DFT results

We ran HSEsol on the (110) face of titanium dioxide(B) [C2/m] (7.2 Å film) and found that its electron affinity is 4.10 eV. Experiment gives TiO2 (phase not stated) an electron affinity of 4.8 eV (single crystal, (110) face, derived from measured work function minus bulk Fermi level depth, UPS and conductivity).

When a phenacite-type germanium nitride(0001) slab (4.7 Å film) is calculated with DFT (PBE), the electron affinity is 5.71 eV.

We ran DFT (PBE) on the (111) face of vacancy-ordered double perovskite potassium hexabromoplatinate(IV) (5.8 Å film) and found that its electron affinity is 4.70 eV.

When a wurtzite magnesium selenide(10-10) slab (14.6 Å film) is calculated with RPBE+D3, the electron affinity is 3.54 eV.

When a t-lanthanum niobate(001) slab (8.8 Å film) is calculated with r2SCAN meta-GGA, the electron affinity is 2.91 eV.

When an In1 O4 Sc1 Zn1(11-20) slab [R3m] (5.1 Å film) is calculated with r2SCAN meta-GGA, the electron affinity is 3.38 eV.

We ran HSE06 hybrid DFT on a rock-salt cesium iodide(001) slab (3.8 Å film) and found that its electron affinity is 1.29 eV. Measurements on CsI (Pm-3m) find an electron affinity of 0.1 eV.

When a fluorite-type barium chloride(110) slab (10.3 Å film) is calculated with r2SCAN meta-GGA, the electron affinity is 1.02 eV.

When a sheet of WS2 [P63/mmc] (1 layer) is calculated with DFT-LDA, the electron affinity is 4.05 eV. Experimentally, WS2 (R3m) has an electron affinity of 3.62 eV (film, 1 layer, inverse photoemission with UPS).

We ran HSE06@PBE on the (110) surface of zinc-blende GaP [F-43m] (15.4 Å film) and found that its electron affinity is 3.99 eV. Experimentally, it has an electron affinity of 3.74 eV ((110) face, photoemission ionisation energy less the band gap).

We ran HSE06 hybrid DFT on an alumina(100) slab [Pbcn] (14.2 Å film) and found that its electron affinity is 1.57 eV. As measured, Al2O3 (phase not stated) has an electron affinity of 1 eV.

We ran DFT (PBEsol) on a lead bromide(100) slab [P4_2/mnm] (14.1 Å film) and found that its electron affinity is 3.86 eV.

When a freestanding sheet of Bi1 Sb1 Se1 Te2 [C2/m] (1 layer) is calculated with PBE+D3, the electron affinity is 4.42 eV.

We ran DFT (PBE) on a wurtzite zinc sulfide(10-10) slab (9.8 Å film) and found that its electron affinity is 3.59 eV. Experimentally, ZnS (cubic, F-43m) has an electron affinity of 3.9 eV (298 K).

We ran r2SCAN+D3(BJ) on a Ga1 O6 Sb1 Sr2(100) slab [I4/m] (5.5 Å film) and found that its electron affinity is 2.93 eV.

When a CuPt-ordered Ga2PAs(11-20) slab (6.0 Å film) is calculated with DFT (PBE), the electron affinity is 4.78 eV.

When a freestanding sheet of gamma-gallium selenide [R3m] (1 layer) is calculated with PBE+D3(BJ), the electron affinity is 3.80 eV. In the lab, GaSe (phase not stated) shows an electron affinity of 3.35 eV.

We ran PBEsol+U on the (11-20) surface of Zn2SeTe [P3m1] (8.3 Å film) and found that its electron affinity is 3.54 eV.

We ran HSE06@PBE on a freestanding sheet of Ga2 Se1 Te1 [P3m1] (4 layers) and found that its electron affinity is 3.81 eV.

We ran PBE+D3 on the (0001) surface of InGaO3 [R-3] (4.7 Å film) and found that its electron affinity is 3.65 eV.

When a neutral sulfur-on-tellurium antisite defect (site 1 of 3) in a sheet of Bi1 S3 Sb3 Te3 (20-atom cell) is calculated with LAK (remark: doubtful), the electron affinity is 4.68 eV.

When an Al1 In1 Se3(11-20) slab [R3c] (6.6 Å film) is calculated with PW91, the electron affinity is 4.87 eV.

When an In1 N2 Sc1(001) slab [I4_1/amd] (9.1 Å film) is calculated with DFT (PBEsol), the electron affinity is 3.62 eV.

We ran r2SCAN meta-GGA on a Mg1 O3 Zn2(010) slab [Imm2] (19.6 Å film) and found that its electron affinity is 4.22 eV.